DFT results

Q: What does r2SCAN give for Al2 Se4 Zn1 (Imma, No. 74)?
A: The r2SCAN high-frequency relative permittivity is 10.81.

Q: What does r2SCAN give for Al1 O4 P1 (P-6m2, No. 187)?
A: The r2SCAN high-frequency relative permittivity is 2.58.
In the lab, Al1 O4 P1 (P3221) shows an electronic permittivity of 2.32 (in the basal plane, optical value quoted from Weber's handbook).

Q: What does r2SCAN give for S3 Sn1 Zr1 (Pnma, No. 62)?
A: The r2SCAN high-frequency relative permittivity is 8.49.

Q: What does r2SCAN give for B3 Ba2 Br1 O9 Sr3 (C2221, No. 20)?
A: The r2SCAN high-frequency relative permittivity is 3.08.

Task: estimate the r2SCAN result for O3 Sr1 Zr1 (R-3, No. 148).
Answer: r2SCAN high-frequency relative permittivity 3.75

Task: estimate the r2SCAN result for GaAlTe2 (Cmc21).
Answer: r2SCAN high-frequency relative permittivity 6.95

Task: estimate the r2SCAN result for Sr2Be3Sc2SiO10 (R3m).
Answer: r2SCAN high-frequency relative permittivity 3.45